Calculations on LiGaS₂ (lithium gallium sulfide) [P2₁, #4] with DFT (PBEsol) yield a calculated band gap of 2.4 eV. Experimentally, LiGaS2 (orthorhombic Pna21) has a band gap of 4.15 eV (single crystal, optical absorption). With WC, we obtain for Cd₃BN₃ [P4/mmm, #123] (-1% uniaxial strain along [100]) a volume of 13 Å³ per atom. Calculations on intermetallic Ni₃Ag₃Sn₂ [Pm, #6] with PET-OMat-S (machine-learned potential) yield a lowest optical phonon at the zone centre (negative if imaginary) of 49.18 cm⁻¹. With PBE+D3(BJ), we obtain for Bi₂Sb₂S₃Te₃ [Cm, #8] a formation energy of -0.3 eV per atom. Calculations on Ti3IrSi4 [Pm] (+0.8% biaxial strain in the (001) plane) with DFT (PBEsol) yield a density of states within about 0.2 eV of the Fermi level of 0.553 states/eV per atom, an energy relative to the unstrained cell of 1.269 meV/atom and a mean in-plane stress, positive in tension of 1.955 GPa. With PBE+D3(BJ), we obtain for the magnesium zinc chloride Mg₂ZnCl₆ [C2/m, #12] a formation energy of -1.7 eV per atom. Calculations on the zinc oxide Zn₃O₄ [Fd3̄m, #227] (+1.2% biaxial strain in the (111) plane) with MACE-MPA-0 (machine-learned potential) yield a volume of 11 Å³ per atom. With DFT (PBE), we obtain for Ru (ruthenium metal) a density of states within about 0.2 eV of the Fermi level of 0.840 states/eV per atom, a mean Fermi velocity of 6.330 10⁵ m/s, a shear modulus (Hill average) of 199.6 GPa, a Young's modulus (Hill average) of 495.0 GPa, an elastic constant C11 of 574.5 GPa and an elastic constant C12 of 181.2 GPa. When it is measured, the shear modulus is 191.1 GPa (single crystal, Hill average of measured single-crystal constants), the Young's modulus is 414 GPa (annealed), the C11 is 562.6 GPa (hcp, single crystal, 298 K, adiabatic) and the C12 is 188 GPa (hcp, 300 K). Calculations on chalcopyrite NaPN₂ [I4̄2d, #122] (-2.4% biaxial strain in the (001) plane, other dimensions held) with PET-OMAD-S (machine-learned potential) yield an energy relative to the unstrained cell of 13.86 meV/atom and a mean in-plane stress, positive in tension of -8.917 GPa. Calculations on GePb₇C₇Sn [P3m1, #156] with DFT (PBEsol) (remark: doubtful) yield a lattice constant a of 3.706 Å and a lattice constant c of 26.23 Å. With PET-OMat-S+D3(BJ) (machine-learned potential), we obtain for the indium niobium carbide InNbC₂ [P6₃mc, #186] (remark: without LO-TO splitting) a highest zone-center phonon frequency of 824 cm⁻¹. With DFT (r2SCAN), we obtain for intermetallic Cu₂In₃Sn [Amm2, #38] (at 1.5 GPa) a lattice constant a of 4.391 Å, a lattice constant b of 3.244 Å, a lattice constant c of 17.15 Å, a density of 8.025 g/cm³, a mean distance to the nearest neighbour of 2.806 Å and a longest distance from Sn to its first shell of neighbours of 3.272 Å. With HSE06@PBE, we obtain for cubic zirconium oxide a calculated smallest direct gap of 5.605 eV. Experiment gives ZrO2 (monoclinic, P21/c) a smallest direct gap of 5.3 eV (electron energy loss spectroscopy). Calculations on Mn₃Cu₃AsP₂ [P6̄2m, #189] with PET-OMat-S (machine-learned potential) (remark: not the ground state) yield a volume of 13 Å³ per atom. With DFT (PBEsol), we obtain for K2PtCl6-type rubidium hexachlorotitanate (on the lattice of K2TiCl6) a lowest optical phonon at the zone centre (negative if imaginary) of 49.72 cm⁻¹, a mean electronic relative permittivity of 3.651, a long-wavelength refractive index (mean over directions) of 1.911 and a birefringence (extraordinary less ordinary index) of 0.000. Calculations on the lead silicide PbSi₉ [I4̄m2, #119] with MACE-MPA-0 (machine-learned potential) yield a volume of 22 Å³ per atom. Calculations on TiAlN2 [P3m1] with PET-OMat-S (machine-learned potential) yield a lowest optical phonon at the zone centre (negative if imaginary) of 132.4 cm⁻¹. Calculations on Nb₂Mo₂SSe₇ [P3m1, #156] with PBE+D3(BJ) yield a lattice constant a of 3.335 Å, a lattice constant c of 25.06 Å, a density of 6.621 g/cm³, a mean distance to the nearest neighbour of 2.539 Å, a shortest distance from Mo to its first shell of neighbours of 2.538 Å and a longest distance from Mo to its first shell of neighbours of 2.539 Å. With DFT (PBEsol), we obtain for a free-standing 2D crystal of tantalum tin sulfide TaSnS₄ a mean distance to the nearest neighbour of 2.478 Å, a height between the outermost atoms of 2.880 Å, a lattice constant a of 3.497 Å, a lattice constant b of 6.437 Å and a mean distance from the Ta site to its 6 nearest neighbours of 2.463 Å. With DFT (r2SCAN), we obtain for Ga4N3As [Pmm2] (+2.25% shear strain between [010] and [100]) a density of states within about 0.2 eV of the Fermi level of 0.077 states/eV per atom. With DFT (PBEsol), we obtain for SrRuO₃ (SRO) [Imma, #74] (+1.5% shear strain between [010] and [100]) a net magnetic moment of 0.4 μB per atom. In the lab, unstrained SrRuO3 (orthorhombic) shows a saturation moment per atom of 0.28 μB (low temperature). With MACE-MPA-0 (machine-learned potential), we obtain for Ti₄Cr₄CN₇ [Amm2, #38] a volume of 9 Å³ per atom. Calculations on TiWAl4 [Amm2] with DFT (PBEsol) (remark: doubtful: it includes the strain energy of another functional's geometry) yield a formation energy of -0.2 eV per atom. Calculations on the scandium aluminum nitride Sc₅Al₃N₈ [P6̄m2, #187] (P-6m2 order with 25% unlike pairs) with DFT (r2SCAN) yield a calculated smallest direct gap of 2.072 eV. With DFT (PBE), we obtain for thortveitite-type cadmium pyrovanadate (-3.6% biaxial strain in the (001) plane, other dimensions held) a mean electron effective mass of 1.53 electron masses. With DFT (r2SCAN), we obtain for intermetallic ThAu [Cmcm, #63] (on the lattice of ThRh) a mean distance to the nearest neighbour of 2.844 Å and a mean distance from the Au site to its 9 nearest neighbours of 3.008 Å. Calculations on γ-TaNO with DFT (PBE) yield a shortest distance from N to its first shell of neighbours of 1.921 Å and a longest distance from N to its first shell of neighbours of 2.224 Å. Calculations on intermetallic Li₂LaIn [Fm3̄m, #225] with SCAN yield a density of states within about 0.2 eV of the Fermi level of 0.248 states/eV per atom and a mean Fermi velocity of 4.114 10⁵ m/s. With DFT (PBE), we obtain for wurtzite boron phosphide (-1.5% uniaxial strain along [11-20]) a lattice constant a of 3.191 Å, a lattice constant c of 5.307 Å, a density of 2.991 g/cm³, a mean distance to the nearest neighbour of 1.949 Å, a shortest distance from B to its first shell of neighbours of 1.949 Å and a longest distance from B to its first shell of neighbours of 1.983 Å. As measured, unstrained BP (cubic, F-43m) has a density of 2.97 g/cm³. Calculations on the niobium tungsten telluride NbWTe₄ [P6̄m2, #187] (-0.5% uniaxial strain along [1-100]) with rev-vdW-DF2 yield a volume of 26 Å³ per atom. Calculations on Ba2LaCu3O7 [Pmmm] (at 10 GPa) with DFT (r2SCAN) yield a lattice constant a of 3.808 Å, a lattice constant b of 3.855 Å, a lattice constant c of 11.39 Å, a density of 7.109 g/cm³, a mean distance to the nearest neighbour of 2.066 Å and a shortest distance from O to its first shell of neighbours of 1.829 Å. When Ba2LaCu3O7 (Pmmm) is measured, a = 3.897, b = 3.934, c = 11.791 Å (X-ray powder diffraction, on the paper's own axes). With PET-OMat-S (machine-learned potential), we obtain for BePr3PSe4 [P-43m] a formation energy of -1.4 eV per atom.